Simulation summary

ordered ScPt2Ga0.5Al0.5 (space group P-3m1) | r2SCAN | imaginary part of the interband dielectric function at 3 eV 13 | imaginary part of the interband dielectric function at 5 eV 7.3
KLiZn2Br6 (space group C2/c) | HSE06 | computed Eg 4.67 eV
Cs5AuP2 (space group P63/mmc) | r²SCAN+rVV10 | Vzz(P) 2.82 ×10²¹ V/m² | EFG asymmetry parameter η at the P site 0.00
Ti3Se4 (space group C2/m) | HSE06 | computed Eg 0.29 eV; vs experiment: band gap = 0 eV (metallic, no gap)